DFT results

Within r2SCAN+D3(BJ), monoclinic AlSc3YN5 (#8) is found to have a calculated widest gap near the Fermi level of 0.660 eV and a calculated gap between filled and empty levels of 0.660 eV.

A neutral vacant Na site (site 1 of 3) in rhombohedral GdNa3Br6 (#146) (supercell of 30 atoms) was studied in DFT-PBE, where its calculated widest gap near the Fermi level equals 2.146 eV and its calculated gap between filled and empty levels equals 0.000 eV.

A neutral vacant P site (next to 2 P) in monoclinic ordered CdAs0.5P1.5 (#5) (supercell of 24 atoms) was studied in DFT-PBEsol, where its calculated widest gap near the Fermi level equals 0.706 eV and its calculated gap between filled and empty levels equals 0.000 eV.

Within DFT-PBE, rhombohedral NbTaLi2O6 (#146) is found to have a calculated widest gap near the Fermi level of 4.154 eV and a calculated gap between filled and empty levels of 4.154 eV.

orthorhombic NiMnF4 (#65) was studied in DFT-PBEsol (remark: not the ground state; doubtful), where its calculated widest gap near the Fermi level equals 1.114 eV.

Within vdW-DF, a neutral vacant O site (4-fold site) in trigonal lanthanum yttriate (#156) (supercell of 30 atoms) is found to have a calculated widest gap near the Fermi level of 3.054 eV and a calculated gap between filled and empty levels of 0.730 eV.

ε-iron monosilicide (#198) was studied in mBJ, where its calculated widest gap near the Fermi level equals 0.368 eV and its calculated gap between filled and empty levels equals 0.368 eV. When it is measured, the band gap is 0.06 eV (electrical transport).

Within hybrid DFT (HSE06), a neutral Pb vacancy in rock-salt PbSe (Fm-3m) (32-atom cell) is found to have a calculated widest gap near the Fermi level of 0.818 eV, a calculated gap between filled and empty levels of 0.000 eV, a net spin moment of the cell of 2 μB and a largest spin moment on one atom of 0.083 μB. Experimentally, undoped PbSe (cubic, Fm-3m) has a band gap of 0.28 eV (298 K).

rutile SnO2 (P42/mnm) was studied in r2SCAN+D3(BJ), where its calculated widest gap near the Fermi level equals 1.585 eV and its calculated gap between filled and empty levels equals 1.585 eV. Experimentally, it has a band gap of 3.7 eV (rutile, 0 K).

Within hybrid DFT (HSE06), hexagonal ordered Ge1.5Si1.5N4 (#174) is found to have a calculated widest gap near the Fermi level of 4.684 eV and a calculated gap between filled and empty levels of 4.684 eV.

A neutral vacant B site in rhombohedral Be2CsBO3F2 (#155) (supercell of 36 atoms) was studied in rSCAN, where its calculated widest gap near the Fermi level equals 4.616 eV and its calculated gap between filled and empty levels equals 0.000 eV. As measured, undoped Be2CsBO3F2 (R32) has an optical gap of 8.23 eV (UV absorption edge).

Within HSE03, a neutral native Zn interstitial in cubic ordered Mg0.75Zn0.25S (#221) (supercell of 32 atoms) is found to have a calculated widest gap near the Fermi level of 0.441 eV and a calculated gap between filled and empty levels of 0.441 eV.